First-principles data

ordered AgIn0.5Ga0.5S2 [I-4, no. 82] was studied in hybrid DFT (HSE06), where its formation energy per atom equals -0.6 eV per atom. V2O5 (divanadium pentoxide) [Pmmn, no. 59] was studied in hybrid DFT (HSE06), where its mean atomic volume equals 14 Å^3/atom. When it is measured, the volume is 12.80 Å³/atom (292 K, diffraction). SnSc2C [P63/mmc, no. 194] was studied in DFT (r2SCAN), where its shear modulus μ equals 68.8 GPa and its E-modulus equals 168 GPa. CoZrP [Pnma, no. 62] was studied in DFT (r2SCAN), where its total magnetic moment per atom equals 0.0 μ_B/atom.